| Crystal | Symmetry | expt. | Theory | Result |
|---|---|---|---|---|
| TlPt2 | Fd-3m, cubic | - | r²SCAN | ρ_calc 17.37 g cm⁻³; formation energy ΔE_cp relative to the most competing phases 65 meV/atom; E_coh per atom 4.55 eV per atom; DOS at the Fermi level 0.52 per eV per atom |
| VAlCsF6 | Imma, orthorhombic | - | r2SCAN+U | volume 14.8 A^3/atom |
| BiGa2Sb | R3m, rhombohedral | - | GGA-PBE | ρ_calc 6.15 g cm⁻³; formation energy ΔE_cp relative to the most competing phases 11 meV/atom; E_coh per atom 2.69 eV per atom; DOS at the Fermi level 0.052 per eV per atom |
| Mn2TaK3As4 | Cm, monoclinic | - | r2SCAN+rVV10 | magnetic moment 0.00 μB/atom |
| CaBeO4H4 | I222, orthorhombic | - | HSE | ΔH_f -1.81 eV per atom |
| Lu2Y2AgAu3 | P-4m2 | - | r²SCAN | shear modulus μ 31 GPa; E 85 GPa |
| Mg2FeGeO6 | Cc | - | r²SCAN | ρ_calc 4.15 g cm⁻³; formation energy ΔE_cp relative to the most competing phases 74 meV/atom; E_coh per atom 5.05 eV per atom |
| FeF3 | Fd-3m | volume 17.20 Å³/atom (diffraction) | PBE+U | volume 18.0 A^3/atom |